Calculated properties

ordered Mg0.8Zn0.2S (space group I4/m) by HSE06@PBE -> calculated minimum direct band gap 3.138 eV
ordered Sc0.5In0.5N (space group P4/nmm) by HSE03 -> calculated minimum direct band gap 1.498 eV
tetragonal zirconia, +2% axial strain along [110] at fixed cross-section by PBE -> calculated minimum direct band gap 3.981 eV; vs experiment: ZrO2 (tetragonal, P42/nmc): smallest direct gap 5.87 eV (film, nanostructure, 5 nm layers in Al2O3 nanolaminate, Al2O3 absorption subtracted, optical transmission and reflection)
orthorhombic tin selenide (space group Pnma), +2.25% uniaxial deformation along [010] by LDA (VWN) -> calculated minimum direct band gap 0.625 eV; vs experiment: unstrained SnSe (orthorhombic (GeS-type, Pnma)): smallest direct gap 1.07 eV (single crystal, 20 K, photoreflectance)
TiHfO4 (space group F-43m) by LDA -> calculated minimum direct band gap 4.115 eV
alpha-molybdenum ditelluride, +1% uniaxial deformation along [11-20] by GLLB-SC -> calculated minimum direct band gap 1.322 eV; vs experiment: MoTe2 (P63/mmc): smallest direct gap 1.06 eV (roughly, as the A exciton's energy, at an unstated temperature, by spectroscopic ellipsometry, on exfoliated multilayer flakes)
InAlP2 (space group P-4m2), -2% uniaxial strain along [001] by PBE -> calculated minimum direct band gap 1.652 eV; vs experiment: In0.5Al0.5P (zincblende random alloy, F-43m): smallest direct gap 2.6 eV (film, low-temperature optical absorption)
CdZnTe2 (space group P3m1), +0.8% biaxial strain in the (0001) plane by HSE06@PBE -> calculated minimum direct band gap 1.653 eV
ordered In0.5Al0.5N (space group P3m1), +1% (0001) biaxial strain by GW (G₀W₀@PBE) -> calculated minimum direct band gap 1.535 eV; vs experiment: In0.5Al0.5N (alloy, wurtzite, P63mc): optical gap 2.56 eV (film, sputtered on sapphire, degenerate n-type 10^20-10^21 cm-3, Burstein-Moss shifted)
WSSe (space group P-6m2), -3% biaxial strain in the (0001) plane, other dimensions held by vdW-DF-cx -> calculated minimum direct band gap 1.525 eV; vs experiment: WSSe (alloy, P63/mmc): optical gap 1.77 eV (1 layer, micro-photoluminescence peak)
Al2B3GaN6 (space group Cm), +1.5% axial strain along [010] at fixed cross-section by PBE0@PBE -> calculated minimum direct band gap 4.109 eV
Sr2MgWO6 (space group I4/m), at 5 GPa by HSE06@PBE -> calculated minimum direct band gap 4.820 eV; vs experiment: Sr2MgWO6 (I4/m) at ambient pressure: optical gap 3.6 eV (onset of absorption, approximate)